Calculated properties

According to PBEsol, Ti3SnN2 (P6_3/mmc) has an electronic density of states near the Fermi level (within about 0.4 eV) of 0.562 states/eV per atom, a VRH shear modulus G of 98.13 GPa, a Young's modulus (Voigt–Reuss–Hill average) of 248.7 GPa, a C11 of 289.0 GPa, a C12 of 69.37 GPa and a C13 of 150.2 GPa.

At the optB86b-vdW level, Hf3Zr3As3P2N (Cm) shows an electronic density of states near the Fermi level (within about 0.4 eV) of 0.195 states/eV per atom.

According to vdW-DF-C09, HfTi2Ir9 (P-3m1) has an electronic density of states near the Fermi level (within about 0.4 eV) of 0.704 states/eV per atom.

According to vdW-DF-cx, V4PdPt (P2/m) has an electronic density of states near the Fermi level (within about 0.4 eV) of 1.040 states/eV per atom.

According to HSE06, B2 FeAl has an electronic density of states near the Fermi level (within about 0.4 eV) of 0.324 states/eV per atom, a spin polarisation of the electronic states near the Fermi level of -48.26 % and a largest local spin magnetic moment μ_spin of 2.691 Bohr magnetons. When it is measured, the ordered moment is 0 μB (for Fe).

At the optB88-vdW level, LaRh2NiB (P4/mmm) shows an electronic density of states near the Fermi level (within about 0.4 eV) of 0.268 states/eV per atom.

According to LDA, Mo6AlGe (Pm-3) has an electronic density of states near the Fermi level (within about 0.4 eV) of 0.454 states/eV per atom, a VRH shear modulus G of 134.8 GPa, a Young's modulus (Voigt–Reuss–Hill average) of 344.7 GPa, a highest Γ-point phonon frequency of the simulation cell of 356.1 cm-1, a VRH Poisson's ratio of 0.278 and an aggregate compressional wave velocity VP of 6.738 km/s.

At the r2SCAN+rVV10 level, ScIn3Bi2O4 (Amm2) shows an electronic density of states near the Fermi level (within about 0.4 eV) of 0.222 states/eV per atom.

According to HSE06, Hf2PdSb3 (P-4m2) has an electronic density of states near the Fermi level (within about 0.4 eV) of 0.392 states/eV per atom.

At the HSE06 level, Ba4Pt2ZnCuSb4 (Imm2) (uniaxial strain ε = -2% along [001]) shows an electronic density of states near the Fermi level (within about 0.4 eV) of 0.135 states/eV per atom, a strain energy per atom of 3.394 meV/atom and a uniaxial stress (tension positive) of -1.889 GPa.

At the WC level, TaZrN2 (P-62m) shows an electronic density of states near the Fermi level (within about 0.4 eV) of 0.514 states/eV per atom.

According to PBEsol, MoZr3Nb2N6 (P-6m2) has an electronic density of states near the Fermi level (within about 0.4 eV) of 0.437 states/eV per atom, a VRH shear modulus G of 159.9 GPa, a Young's modulus (Voigt–Reuss–Hill average) of 407.6 GPa, a C11 of 526.5 GPa, a C12 of 189.2 GPa and a C13 of 177.4 GPa.

According to vdW-DF-cx, ZrScInAl (I4/mmm) has an electronic density of states near the Fermi level (within about 0.4 eV) of 0.802 states/eV per atom and a formation energy referenced to the P4/mmm phases of Zr2InAl and Sc2InAl of 19.78 meV/atom.

According to PBEsol, TaNbRh4Al6 (I4/mmm) has an electronic density of states near the Fermi level (within about 0.4 eV) of 0.369 states/eV per atom.

According to r2SCAN+SOC, ZrScRh10 (C2/m) has an electronic density of states near the Fermi level (within about 0.4 eV) of 1.074 states/eV per atom.

According to r²SCAN, Hf3Pd2 (I4/mmm) has an electronic density of states near the Fermi level (within about 0.4 eV) of 0.808 states/eV per atom and a highest Γ-point phonon frequency of the simulation cell of 159.2 cm-1.

According to mTASK, Si3CSn2 (Imm2) has an electronic density of states near the Fermi level (within about 0.4 eV) of 0.145 states/eV per atom.

According to r2SCAN+SOC, Pt2AlGaGe2 (P-4m2) has an electronic density of states near the Fermi level (within about 0.4 eV) of 0.272 states/eV per atom and a formation energy referenced to the F-43m phases of PtAlGe and PtGaGe of -0.453 meV/atom.

According to r2SCAN+SOC, ordered Cd0.5Hg0.5O (P4/mmm) has an electronic density of states near the Fermi level (within about 0.4 eV) of 0.180 states/eV per atom.

According to LDA, TaNbPt2S6Se2 (Cm) (-3% biaxial strain in the (001) plane) has an electronic density of states near the Fermi level (within about 0.4 eV) of 0.401 states/eV per atom.

According to PBEsol+SOC, antiperovskite Mn4N (Pm-3m) has an electronic density of states near the Fermi level (within about 0.4 eV) of 1.248 states/eV per atom, a largest local spin magnetic moment μ_spin of 3.651 Bohr magnetons and a largest orbital moment magnitude on any atom of 0.003 Bohr magnetons. As measured, Mn4N (Pm-3m) has an ordered moment of 0.9 μB (for Mn, face-centre Mn site, antiparallel to corner Mn).

According to TM, SrGaB2O6 (R-3) has an electronic density of states near the Fermi level (within about 0.4 eV) of 0.558 states/eV per atom.

According to r2SCAN+SOC, IrRu3 (Imm2) has an electronic density of states near the Fermi level (within about 0.4 eV) of 0.818 states/eV per atom.

According to PBEsol, Zr5NbC2N4 (Amm2) has an electronic density of states near the Fermi level (within about 0.4 eV) of 0.527 states/eV per atom, a VRH shear modulus G of 77.72 GPa, a Young's modulus (Voigt–Reuss–Hill average) of 208.1 GPa, a VRH Poisson's ratio of 0.339, an aggregate compressional wave velocity VP of 6.908 km/s and a transverse sound velocity vt of the polycrystalline aggregate of 3.409 km/s.

At the HSE06 level, LaCr2Ge2C (P4/mmm) shows an electronic density of states near the Fermi level (within about 0.4 eV) of 0.336 states/eV per atom, a spin polarisation of the electronic states near the Fermi level of 43.37 % and a largest local spin magnetic moment μ_spin of 2.387 Bohr magnetons.

At the PBEsol level, NbIr2Pt (P4/mmm) shows an electronic density of states near the Fermi level (within about 0.4 eV) of 0.551 states/eV per atom, a highest Γ-point phonon frequency of the simulation cell of 199.5 cm-1 and a formation energy referenced to the Pm-3m phases of NbIr3 and NbPt3 of 2.821 meV/atom.

At the PBEsol level, Mg4Mn4SnSi2Ge (I4mm) shows an electronic density of states near the Fermi level (within about 0.4 eV) of 0.552 states/eV per atom, a spin polarisation of the electronic states near the Fermi level of -16.44 %, a highest Γ-point phonon frequency of the simulation cell of 358.7 cm-1, a largest local spin magnetic moment μ_spin of 2.033 Bohr magnetons and a formation energy referenced to the I4mm phases of Mg4Mn4Si3Ge and Mg4Mn4Sn3Ge of 20.07 meV/atom.

According to AM05, Zr2TiNb6 (Fmmm) has an electronic density of states near the Fermi level (within about 0.4 eV) of 1.455 states/eV per atom.

At the TM level, BaSr2Cu3O6 (C2/m) shows an electronic density of states near the Fermi level (within about 0.4 eV) of 0.204 states/eV per atom.

At the PBEsol level, HfTi2C3 (P-3m1) (external pressure of 15 GPa) shows an electronic density of states near the Fermi level (within about 0.4 eV) of 0.126 states/eV per atom.

According to PBEsol, Co6ZnGaSn4 (P6/mmm) (on the lattice of Co6ZnGaGe4) has an electronic density of states near the Fermi level (within about 0.4 eV) of 0.846 states/eV per atom, a spin polarisation of the electronic states near the Fermi level of -9.53 % and a largest local spin magnetic moment μ_spin of 0.402 Bohr magnetons.

At the r²SCAN level, Co8B3C (P422) shows an electronic density of states near the Fermi level (within about 0.4 eV) of 0.638 states/eV per atom, a spin polarisation of the electronic states near the Fermi level of -60.41 % and a largest local spin magnetic moment μ_spin of 1.416 Bohr magnetons.